HSE06 run on TaNbPd2 (P4mm) finished: lowest optical phonon frequency at Γ (imaginary shown as negative) = 137.6 cm⁻¹
r²SCAN run on PrSeF (P4/nmm) finished: lowest optical phonon frequency at Γ (imaginary shown as negative) = 82.57 cm⁻¹
mTASK run on Hf2GePtS8 (C2/m) finished: electron effective mass = 0.48 m0
PET-OMat-S (machine-learned potential) run on Mg2Cu3S4Te (R3m), -3% [0001] uniaxial strain finished: lowest optical phonon frequency at Γ (imaginary shown as negative) = 15.86 cm⁻¹
PBEsol run on Ge2N2O (Cmc21) finished: mean atomic volume = 13.9 A^3/atom [measured: volume = 13.68 Å³/atom (diffraction)]
PET-OMat-S (machine-learned potential) run on Ti3Ta2NbMn3Ru3 (Cmm2) finished: isotropic aggregate VS = 3.102 km/s, Debye temperature derived from elastic moduli = 422.2 K
r2SCAN+rVV10 run on HfMoS3Te (P3m1) finished: crystal density = 6.349 g cm⁻³, mean nearest-neighbour distance = 2.536 Å, unit cell dimension a = 3.445 Å, lattice constant c = 12.68 Å, average distance from the Hf site to its 6 nearest neighbors = 2.537 Å
rVV10 run on Cu2Si2S3O3 (Pmm2) (remark: doubtful: the cell and its end members may not have kept one structure) finished: mixing energy relative to CuSiO3 and CuSiS3 in the Pmma structure = 107.9 meV per atom
rev-vdW-DF2 run on Sc2HfN3 (Immm) finished: mean atomic volume = 11.4 A^3/atom
Hartree-Fock run on RuIn3 (P42/mnm), biaxial ε∥ = +1.2%, (110) plane finished: calculated lowest direct bandgap = 5.060 eV
PBEsol run on TiTe (I41md) finished: lowest optical phonon frequency at Γ (imaginary shown as negative) = 114.3 cm⁻¹
sX-LDA run on alpha-Zr (P63/mmc), +4.5% shear strain between [11-20] and [0001] finished: electronic DOS in a window of about ±0.2 eV centered on the Fermi energy = 0.836 states/eV per atom, ⟨vF⟩ = 3.736 10⁵ m/s
HSE06 run on GaNbO4 (P2/c) finished: calculated bandgap energy = 4.67 eV
HLE17 run on HfNH (F-43m) finished: calculated lowest direct bandgap = 2.728 eV
PBEsol run on VNbCN (R-3m) finished: lowest optical phonon frequency at Γ (imaginary shown as negative) = 116.1 cm⁻¹, phonon-limited in-plane resistivity ρab at 300 K = 39.49 μΩ·cm, 300 K lattice-scattering resistivity along c = 64.89 μΩ·cm, λe-ph = 0.979, electron MFP at 300 K = 2.245 nm
optB88-vdW run on KC2S2 (I4/mmm) finished: bulk modulus K = 14 GPa
OFR2 run on Zn2Si (Fm-3m), biaxial ε∥ = +2%, (001) plane finished: electronic DOS in a window of about ±0.2 eV centered on the Fermi energy = 0.212 states/eV per atom, ⟨vF⟩ = 9.775 10⁵ m/s, strain energy per atom = 3.517 meV per atom, mean in-plane stress σ∥ (positive = tensile) = 1.480 GPa
PBEsol on HSE06 bands + SOC run on Zn2SeTe (P-4m2), +1% uniaxial strain along [001] finished: μn (directional avg., T = 300 K) = 802.0 cm2/V·s, electron mobility μe in the loading direction at T = 300 K = 852.4 cm2/V·s, μn (⊥ stress, avg., 300 K) = 776.8 cm2/V·s, hole mobility μh at 300 K (averaged over directions) = 151.0 cm2/V·s, μh along the stress axis at 300 K = 100.6 cm2/V·s, mean hole mobility transverse to the applied stress at 300 K = 176.1 cm2/V·s
r²SCAN run on IrPdGe4 (P4/mmm), in the IrNiGe4 lattice finished: electronic DOS in a window of about ±0.2 eV centered on the Fermi energy = 0.226 states/eV per atom
HSE06 run on T′-La2CuO4 (I4/mmm), biaxial ε∥ = -1%, (001) plane finished: calculated bandgap energy = 0.00 eV
HSE06 run on Nb6MoRh (Cmmm) finished: electronic DOS in a window of about ±0.2 eV centered on the Fermi energy = 0.536 states/eV per atom, G_VRH = 72.68 GPa, modulus of elasticity (Hill average) = 195.6 GPa, Poisson's ratio (Hill) = 0.346, polycrystalline longitudinal elastic wave velocity vl = 5.741 km/s, isotropic aggregate VS = 2.789 km/s
PBEsol run on NbTaWMo (Cmm2) finished: calculated bandgap energy = 0.00 eV
SCAN+rVV10 run on Ta2Pd3RhAl2 (I4mm) finished: calculated bandgap energy = 0.00 eV
LDA run on TlNaTeBr4Cl2 (C2) (remark: doubtful: it relaxed to a cell whose proportions differ from the given one's by over 8%) finished: mean atomic volume = 31.3 A^3/atom